First-principles data

We ran band alignment in G0W0 (on r²SCAN's bands) on the leiteite ZnAs2O4(001) surface and found that its G0W0 ionization potential of the most stable surface is 7.52 eV and its electron affinity χ at the G_0W_0 level is 1.71 eV. We ran r²SCAN+rVV10 on BaYSb (I4/mmm) and found that its maximum on-site magnetic moment is 0.38 Bohr magnetons, its volume magnetization μ0M is 0.11 T, its absolute DOS spin polarization at EF is 50 % and its energy of the lowest non-ferromagnetic order relative to the ferromagnetic state is 12 meV per magnetic atom. When chalcopyrite CuAlSe2 is calculated with HSE06+D3, the mean atomic volume is 21 Å³/atom. In experiments on it, the volume is 21.54 Å³/atom (diffraction). When ZnTe, doped with 10^18.85 cm⁻³ Li and 10^20.7 cm⁻³ S, grown at 1000 °C with anion share 0.96 is calculated with VASP (PBEsol with hybrid band edges), the log₁₀ of the free-hole density nh in cm⁻³ is 18.68, the log10 of the number of compensating elementary charges per cm³ is 18.06 and the chemical potential excess over saturation is -0.0170 eV. We ran our DFT code (PBE) on the HfN/AlN/GaN structure under −2.4% strain with a 13-monolayer AlN barrier and In in channel plane 2 (remark: planes in order from the GaN) and found that its sheet carrier density is 37.7 10¹²/cm², its averaged barrier height φ_avg is 1.62 eV, its buckling of the flattest nitride plane is 0.60 angstrom, its depth of the 2DEG is 3.72 angstrom and its subband splitting ΔE is 1.10 eV. When Na2CaCl4 (Pbam) is calculated with DFT (PBEsol), the mean atomic volume is 24 Å³/atom. When BiTeI (P3m1) is calculated with r²SCAN+D4, the enthalpy of formation is -0.4 eV/atom. In the lab, it shows a formation enthalpy of -0.2853 eV/atom (298 K, EMF data of Aliev and Babanly 2008). We ran G₀W₀@r²SCAN on Tl2AlSe2Br (I-4m2) and found that its theoretical G₀W₀ gap is 2.30 eV. When K3AsSe4 (R3c) is calculated with r²SCAN+rVV10, the mass per unit volume is 3.46 g cm⁻³, the decomposition energy (negative if stable) is -14 meV/atom and the atomisation energy per atom is 3.05 eV/atom. When MgV2Rh2 (I4/mmm) is calculated with DFT (PBEsol), the mean atomic volume is 14 Å³/atom. We ran r²SCAN+rVV10 on Cs2Sn2O3 (I213) and found that its mean atomic volume is 25 Å³/atom. As measured, Cs2Sn2O3 (Pnma) has a volume of 26.63 Å³/atom (diffraction). When Pb6BeI14 (R3) (nonmagnetic calculation) is calculated with rev-vdW-DF2, the mass per unit volume is 5.68 g cm⁻³.